formula & symmetry & case & experiment & method & remark & result \\
\hline
wurtzite-derived Zn2PN3 & - & (010) biaxial strain, ε = +1% & Zn2PN3 (Cmc21): a = 9.418, b = 5.44, c = 4.948 Å (powder X-ray diffraction, on the paper's own axes) & DFT (r2SCAN) & - & a-axis lattice constant 9.422 angstrom; b 5.408 angstrom; unit-cell edge length c 4.980 angstrom; calculated density 5.332 g/cc; average nearest-neighbor distance ⟨d_NN⟩ 1.760 angstrom; smallest first-neighbour distance of nitrogen 1.617 angstrom \\
monoclinic silicon sesquioxide & P2_1/c, monoclinic & - & - & DFT (r2SCAN) & doubtful: two programs disagree under PBEsol & a-axis lattice constant 8.563 angstrom \\
monoclinic Sr4BaO5 & C2/m, monoclinic & - & - & DFT (r2SCAN) & - & a-axis lattice constant 12.30 angstrom; b 3.698 angstrom; unit-cell edge length c 9.095 angstrom; calculated density 5.242 g/cc; average nearest-neighbor distance ⟨d_NN⟩ 2.554 angstrom; interaxial angle β in the conventional cell 119.6 ° \\
tetragonal SnIr2Sr2Si & P4mm, tetragonal & - & - & DFT (r2SCAN) & - & a-axis lattice constant 4.303 angstrom; unit-cell edge length c 7.773 angstrom; calculated density 8.152 g/cc; average nearest-neighbor distance ⟨d_NN⟩ 2.722 angstrom; mean interatomic distance between tin and its 4 nearest neighbouring atoms 2.683 angstrom \\